Q: What does PET-OMat-S (machine-learned potential) give for ZrSc$_{2}$Fe$_{3}$Pt$_{6}$ (C2/m, #12)?
A: The polycrystalline shear modulus in the Voigt-Reuss-Hill approximation is 72.70 GPa, the E$_{VRH}$ is 185.7 GPa, the highest zone-center phonon frequency of the computed cell is 257.7 cm-1, the alloy formation enthalpy from the P4/mmm parent compounds ScFePt$_{2}$ and ZrFePt$_{2}$ is -0.025 meV per atom, the isotropic Poisson ratio (VRH) is 0.277 and the longitudinal sound speed in the polycrystalline material is 4.172 km s⁻¹.

Q: What does rVV10 give for MoPtS$_{2}$Se$_{2}$ (P$\bar{6}$m2, #187)?
A: The calculated band gap is 0.00 eV.

Task: estimate the PET-MAD-S 1.6 (machine-learned potential) result for LaMgAg (I4/mmm, #139) (remark: doubtful: it relaxed to a cell whose proportions differ from the given one's by over 8%).
Answer: lowest zone-centre optic mode frequency (negative when imaginary) 63.98 cm-1

Task: estimate the r2SCAN result for NiCu$_{4}$ (I4/m, #87) (ε$_{biax}$ = -2.4% in the (001) plane).
Answer: lattice constant a 5.469 Å, c-axis lattice parameter 3.675 Å, ρ$_{calc}$ 9.451 g/cm³, average nearest-neighbor distance 2.441 Å, minimum first-shell distance around Cu 2.440 Å and longest Cu bond length in the first coordination shell 2.530 Å

Q: What does vdW-DF3-opt1 give for VIr$_{2}$Ni$_{2}$ (C2/m, #12)?
A: The V/N is 12.5 A^3/atom.

Task: estimate the PBEsol result for L12-ordered CrPt$_{3}$ (ε$_{biax}$ = +1.5% in the (001) plane).
Answer: V/N 14.6 A^3/atom
In experiments on unstrained CrPt3 (Pm-3m), the volume is 14.52 Å³/atom (diffraction).

Q: What does r2SCAN give for RbReCl$_{6}$ (R$\bar{3}$, #148) ((10$\bar{1}$0) in-plane biaxial strain of +1%, no out-of-plane cell relaxation)?
A: The DOS within ~0.2 eV of E$_{F}$ is 0.540 states/eV per atom, the spin polarization near E$_{F}$ is 100 %, the highest spin moment of any atom is 1.414 μ_B, the strain energy E$_{s}$ is 0.554 meV per atom and the avg. in-plane stress (+ = tension) is 0.299 GPa.

Task: estimate the HSE06 result for Cd$_{2}$Zn$_{3}$S$_{3}$Se$_{2}$ (Imm2, #44) ((010) in-plane biaxial strain of +3%, no out-of-plane cell relaxation).
Answer: calculated band gap 2.01 eV